Volume: calculated and measured

### Bi4Se3 (R-3m)
| source | value | notes |
|---|---|---|
| GGA-PBEsol | 29.61 Å³/atom | calculated |
| r²SCAN | 31.68 Å³/atom | calculated |
| GGA-PBE | 32 Å³/atom | calculated |
| lab | 30.08 Å³/atom | diffraction |

### C6H8AgBrN2 (P21/c)
| source | value | notes |
|---|---|---|
| r²SCAN+rVV10 | 10.7 Å³/atom | calculated |
| lab | 11.34 Å³/atom | 293 K, diffraction |

### Sc2FeRh5B2 (P4/mbm)
| source | value | notes |
|---|---|---|
| r²SCAN | 13.09 Å³/atom | calculated |
| GGA-PBE | 13.3 Å³/atom | calculated |
| lab | 13.13 Å³/atom | diffraction |

### B1 NpAs
| source | value | notes |
|---|---|---|
| GGA-PBE | 24.79 Å³/atom | calculated |
| LDA | 22.73 Å³/atom | calculated |
| HSE | 24.77 Å³/atom | calculated |
| lab | 24.67 Å³/atom | diffraction |